Calculated properties

Calculations on Al2Pd2Ce (space group #129) with DFT (r2SCAN) yield a density of 7.01 g/cm³, an energy above competing phases of 7 meV/atom, a cohesive energy of 4.73 eV/atom and a states at Fermi level of 0.73 per eV per atom.
Calculations on PbS2O6 (space group #205) (without spin polarization) with hybrid DFT (HSE06) yield a calculated band gap of 2.53 eV.
With DFT (r2SCAN), we obtain for the (211) surface of L12 Ni3Ge (space group Pm-3m) a work function of 4.64 eV.
Calculations on Mg2CaBaP2F2 (space group #129) with an estimate of Ce³⁺'s light (r²SCAN+U ΔSCF and a learned potential's force constants, scaled to measurement) yield an estimated energy of Ce³⁺'s 5d-4f emission of 2.38 eV.
Calculations on the (01-12) surface of Al2(CN2)3 (space group R-3c) with band alignment in G0W0 (on r²SCAN's bands) yield an ionisation energy by G0W0 at the most stable face of 8.56 eV and an electron affinity by G0W0 of 3.01 eV.
Calculations on CuGeAsS (space group #29) with r²SCAN+rVV10 yield a volume of 19.8 Å³/atom.
Calculations on Ru3Ta2Ca (space group #123) with DFT (r2SCAN) yield a shear modulus of 86 GPa and a Young's modulus of 216 GPa.
With RPBE, we obtain for face-centered cubic palladium (remark: on (111)) a potential of zero charge in RPBE of 0.37 V and a double layer's capacitance in RPBE of 14.9 μF/cm².
Calculations on InScTe3 (space group #12) with r²SCAN+rVV10 yield a density of 5.45 g/cm³, an energy above competing phases of 63 meV/atom and a cohesive energy of 3.74 eV/atom.
Calculations on BiGa2S4 (space group P4/nnc) with r²SCAN+rVV10 yield a density of 4.71 g/cm³, an energy above competing phases of -27 meV/atom and a cohesive energy of 3.71 eV/atom.
Calculations on Hf4ScN5 (space group #87) with DFT (r2SCAN) yield a volume of 11.5 Å³/atom.
With r²SCAN+U+rVV10, we obtain for KFeCl4 (potassium tetrachloroferrate(III)) (space group #52) a magnetic moment of 0.00 μB/atom.
With DFT (r2SCAN), we obtain for the (100) surface of CaPb7Zr4Ti4O24 (space group Fmm2) a surface energy of 1.07 J/m2.
With r²SCAN+rVV10, we obtain for V2MnO5 (space group #63) a shear modulus of 66 GPa and a Young's modulus of 175 GPa.
With RPBE, we obtain for Ru3Hf3GeAs2(11-21) surface (space group #189) (slab: large) an adsorption energy of F by RPBE of -1.87 eV.
With DFT (r2SCAN), we obtain for the (100) surface of ZrNi4In (space group F-43m) a work function of 3.80 eV.
Calculations on Mn6LiGe6 (space group #191) with DFT (r2SCAN) yield a formation energy of -0.16 eV/atom.
With DFT (r2SCAN), we obtain for CdTm3N(110) surface (space group #221) a work function of 2.62 eV.
Calculations on interstitial selenium in NiZr3As2 (space group #62) with DFT (r2SCAN) yield a binding energy of one added Se atom of -0.20 eV, a volume that one added Se atom takes up of 27.2 Å³ and a change of the cell's net moment with one Se atom added of 0.00 μB.
Calculations on La3AsO (space group #221) with r²SCAN+rVV10 yield a volume of 23.7 Å³/atom.
With DFT (r2SCAN), we obtain for kesterite ZnAg2SiSe4(001) surface (remark: may be polar) a surface energy of 0.50 J/m2.
Calculations on CrIn20Au3Se32 (space group #42) with r²SCAN+rVV10 yield a density of 5.76 g/cm³, an energy above competing phases of 43 meV/atom, a cohesive energy of 3.36 eV/atom and a states at Fermi level of 0.05 per eV per atom.
With DFT (r2SCAN), we obtain for Ir2MgPr2 (space group #71) a density of 10.06 g/cm³, an energy above competing phases of -1 meV/atom and a states at Fermi level of 0.63 per eV per atom.
With hybrid DFT (HSE06), we obtain for BiYO4 (space group #13) a calculated least direct gap of 2.22 eV.